{"compound": "cubic pyrochlore Y2Ge2O7", "system": "temperature: 300, grain: 20, mass of: Ge, mass: 260.0", "method": "Boltzmann equation in the hybrid HSE06, with Ge's mass set to 260", "wave-like tunneling fraction of κL at 300 K from the HSE06 Boltzmann transport equation with one element's atomic mass altered [%]": 8.38, "HSE06-BTE ratio of four-phonon to total scattering for heat-conducting modes at T = 300 K, with the mass of one atomic species altered [%]": 4.8, "median mean free path for heat conduction at 300 K from the phonon Boltzmann equation with HSE06 and a modified mass for one element [nm]": 57.0, "lattice thermal conductivity along the a axis at 300 K from the Boltzmann transport equation using HSE06, with the mass of one element altered [W m⁻¹ K⁻¹]": 6.97, "lattice thermal conductivity along the b axis at 300 K from the Boltzmann transport equation in HSE06 with the atomic mass of one element changed [W m⁻¹ K⁻¹]": 6.97, "lattice thermal conductivity along the c axis at 300 K (BTE, HSE06) with the atomic mass of one element altered [W m⁻¹ K⁻¹]": 6.97}
{"compound": "Ag1 In1 Mg2 Te4", "space_group": "#121", "method": "hybrid DFT (HSE06)", "computed band gap Eg [eV]": 2.01}
{"compound": "Cd2 S1 Te1", "space_group": "#122", "method": "r2SCAN+rVV10", "computed direct gap Eg^dir [eV]": 1.18}
{"compound": "Al4 Fe1 Sc2 Si2", "space_group": "#139", "method": "DFT (r2SCAN)", "net spin moment [μB/atom]": 0.00}
{"compound": "antifluorite Rb2S", "space_group": "Fm-3m", "system": "(111) surface", "method": "DFT (r2SCAN)", "surface energy per unit area [J/m2]": 0.18}
{"compound": "Hf3 O8 Sn1", "space_group": "#2", "method": "DFT (r2SCAN)", "atomic volume [Å³ per atom]": 11.7}
{"compound": "Cr1 N2", "space_group": "#194", "method": "DFT (r2SCAN)", "incompressibility [GPa]": 345, "observed": "bulk modulus = 286 GPa (in situ high-pressure X-ray diffraction)"}
{"compound": "As1 Cu1 Ge1 Te1", "space_group": "#31", "system": "temperature: 300", "method": "DFT (r2SCAN)", "4-phonon to total scattering rate ratio for heat-carrying modes (phonon BTE, r2SCAN, 300 K) [%]": 11.6, "MFP below which phonons contribute 50% of κ_lat at 300 K (r²SCAN, BTE) [nm]": 99.9, "increase in κL from natural abundance to isotopically pure at 300 K in r2SCAN [%]": 2.3}
{"compound": "Ga2 In1 S4", "space_group": "#227", "method": "DFT (r2SCAN)", "crystal density [g/cm³]": 4.36, "cohesion energy [eV atom⁻¹]": 3.43, "total DOS at the Fermi energy [per eV per atom]": 0.294}
{"compound": "Ag1 Pr4 Te3", "space_group": "#65", "method": "r2SCAN+rVV10", "remark": "4f moments left out", "net spin moment [μB/atom]": 0.00}
{"compound": "Ge1 Te1", "space_group": "#63", "system": "(0 6 1) slab", "method": "r2SCAN+D4", "work function [eV]": 4.84, "observed": "Ge1 Te1 (R3m): work function = 4.8 eV (2e+20 carriers per cm³, p-type, from Al-Al2O3-Ge1 Te1 junction, tunnelling)"}
{"compound": "Cd4 Hg1", "space_group": "#139", "method": "DFT (r2SCAN)", "intermediate-to-maximum principal plasma frequency ratio": 1, "solar absorptance of a flat surface [%]": 18, "T_vis (daylight, 10 nm thick film) [%]": 13, "Q_LSP (−ε′/ε″) at 633 nm": 1.09, "reflectance at 633 nm [%]": 81, "reflectance contrast between polarisations at 633 nm [points]": 3}
{"compound": "Bi2 La5 O12", "space_group": "#12", "method": "DFT (r2SCAN)", "ΔEf [eV atom⁻¹]": -2.79}
{"compound": "C1 F1 Pa1", "space_group": "#12", "method": "hybrid DFT (HSE06)", "computed direct gap Eg^dir [eV]": 0.87}
{"compound": "Ca2TeS", "space_group": "R3m", "system": "temperature: 300, grain: 20", "method": "Boltzmann equation in PBEsol", "isotropic average of κph at T = 300 K from the Peierls-Boltzmann equation at the PBEsol level [W m⁻¹ K⁻¹]": 1.90, "phonon thermal conductivity κph in the direction where it is lowest, from the Boltzmann equation with the PBEsol functional at 300 K [W m⁻¹ K⁻¹]": 0.80, "lattice thermal conductivity anisotropy κ_max/κ_min at 300 K (PBEsol, BTE)": 3.07, "average phonon linewidth-to-frequency ratio at 300 K from the Boltzmann transport equation with PBEsol [%]": 3.23, "κC/(κP + κC) at T = 300 K (PBEsol phonon BTE) [%]": 4.75, "directionally averaged κL at 300 K for 20 nm grains from the PBEsol phonon BTE [W m⁻¹ K⁻¹]": 1.57}
{"compound": "orthorhombic CaF2", "method": "DD-r2SCANH", "offset of the lowest direct gap above the band gap computed with DD-r²SCANH [eV]": 0.00}
{"compound": "chalcopyrite CuAlSe2", "space_group": "#122", "system": "temperature: 300, mass of: Cu, mass: 27.0", "method": "Boltzmann equation in r2SCAN+rVV10, with Cu's mass set to 27", "orientation-averaged phonon thermal conductivity at 300 K from the Boltzmann transport equation using r²SCAN and a modified mass for one element [W m⁻¹ K⁻¹]": 15.61, "r2SCAN Boltzmann-transport lattice thermal conductivity κl along the best-conducting direction at 300 K after mass substitution on one element [W m⁻¹ K⁻¹]": 15.92, "smallest principal component of the lattice thermal conductivity tensor at 300 K from the Boltzmann transport equation with r²SCAN and a modified mass for one element [W m⁻¹ K⁻¹]": 15.46, "ratio of κph along the most conductive direction to that along the least conductive at 300 K with one element assigned a different mass (Boltzmann transport, r²SCAN meta-GGA)": 1.03, "κ_lat (avg., isotopically pure, 300 K, r2SCAN-BTE, mass of one element modified) [W m⁻¹ K⁻¹]": 16.01, "mean phonon Γ/ω at 300 K (r2SCAN BTE, atomic mass of one species altered) [%]": 1.42}
{"compound": "antiperovskite Er3TlC", "method": "r2SCAN, with independent particles", "k_film(365 nm)": 2.74, "365 nm refractive index (RI) of the film": 2.54}
{"compound": "B3 C4 Tm4", "space_group": "#2", "method": "DFT (r2SCAN)", "shear modulus of elasticity [GPa]": 56, "Young's modulus of elasticity [GPa]": 149}
{"compound": "Cd1 Mg2 S5 Zn2", "space_group": "#119", "system": "(1 0 1) slab", "method": "DFT (r2SCAN)", "surface energy per unit area [J/m2]": 0.66}
{"compound": "Cl1 O1 V1", "space_group": "#59", "method": "r2SCAN+U+rVV10", "atomic volume [Å³ per atom]": 16.4, "observed": "volume = 16.44 Å³/atom (diffraction)"}
{"compound": "YNb3O9", "space_group": "P21/m", "system": "(11-1) surface", "method": "DFT (r2SCAN)", "surface energy per unit area [J/m2]": 1.03}
{"compound": "TiCd", "space_group": "P4/nmm", "method": "DFT (r2SCAN)", "ΔEf [eV atom⁻¹]": -0.07}
{"compound": "Mg1 S2 Zn1", "space_group": "#33", "system": "temperature: 300", "method": "Boltzmann equation in r2SCAN", "r²SCAN-calculated mean κph at 300 K [W m⁻¹ K⁻¹]": 12.72, "smallest principal value of the lattice thermal conductivity tensor at 300 K from the Boltzmann transport equation with r²SCAN [W m⁻¹ K⁻¹]": 12.17, "ratio of κL in the most conductive direction to that in the least conductive at 300 K (Boltzmann transport, r²SCAN)": 1.10, "mean phonon Γ/ω at 300 K (r2SCAN BTE) [%]": 1.06, "off-diagonal share of the lattice thermal conductivity at 300 K from r2SCAN Boltzmann transport [%]": 1.38}